Calculated properties

| Compound | Symmetry | Functional | Result | expt. |
|---|---|---|---|---|
| Hf3MoC2N2 | P4mm | MACE-MPA-0 (machine-learned potential) | stiffness matrix element C44 122.9 GPa | - |
| ordered AlSb₀.₂₅As₀.₇₅ | P4̄3m | PBEsol | stiffness matrix element C44 46.45 GPa; Voigt-Reuss-Hill Poisson ratio ν_VRH 0.271; theoretical Vickers hardness (Hv, empirical model) 5.443 GPa; aggregate compressional wave velocity VP 5.450 km s⁻¹; speed of sound (shear waves, polycrystal) 3.056 km s⁻¹; Debye temperature (elastic) 348.9 K | - |
| Cd5ZnS2Se4 | P3m1 | PET-OMat-S (machine-learned potential) | stiffness matrix element C44 15.49 GPa; Voigt-Reuss-Hill Poisson ratio ν_VRH 0.341; aggregate compressional wave velocity VP 3.766 km s⁻¹; speed of sound (shear waves, polycrystal) 1.852 km s⁻¹; Debye temperature (elastic) 204.9 K | - |
| trigonal Te | P3221 | revPBE+D3(BJ) | stiffness matrix element C44 60.61 GPa; Voigt-Reuss-Hill Poisson ratio ν_VRH 0.228; aggregate compressional wave velocity VP 3.506 km s⁻¹; speed of sound (shear waves, polycrystal) 2.082 km s⁻¹; Debye temperature (elastic) 219.2 K | C44 = 32.7 GPa (trigonal, single crystal, 298 K), Poisson's ratio = 0.33 (hexagonal), longitudinal speed of sound = 2610 m/s (hexagonal, 293 K), transverse speed of sound = 1.41 km/s (polycrystal, 98% dense, ultrasonic pulse-echo), Debye temperature = 153 K (low-temperature value) |